NaPt5Be4 (space group Pmmm) by r2SCAN => average volume per atom 15.4 Å3/atom
La2Pd5Ga3 (space group Ibam) by r2SCAN => average volume per atom 19.4 Å3/atom
Al4Sb3As (space group I-42m) by r2SCAN => average volume per atom 27.7 Å3/atom
Ag2HgSnTe4 (space group I-42m) by r2SCAN+rVV10 => average volume per atom 33.3 Å3/atom
beta-Mg3As2 (space group P-3m1, No. 164) by HSE06 => average volume per atom 21.2 Å3/atom; vs experiment: Mg3As2 (Pn-3m): volume 22.70 Å³/atom (diffraction)
Bi2TlO6 (space group P4_2/mnm, No. 136) by HSE06 => average volume per atom 14.4 Å3/atom
Ga3ZnSc4 (space group R-3m, No. 166) by r2SCAN => average volume per atom 18.6 Å3/atom
YNa2RbI6 (space group C2, No. 5) by r2SCAN+rVV10 => average volume per atom 40.8 Å3/atom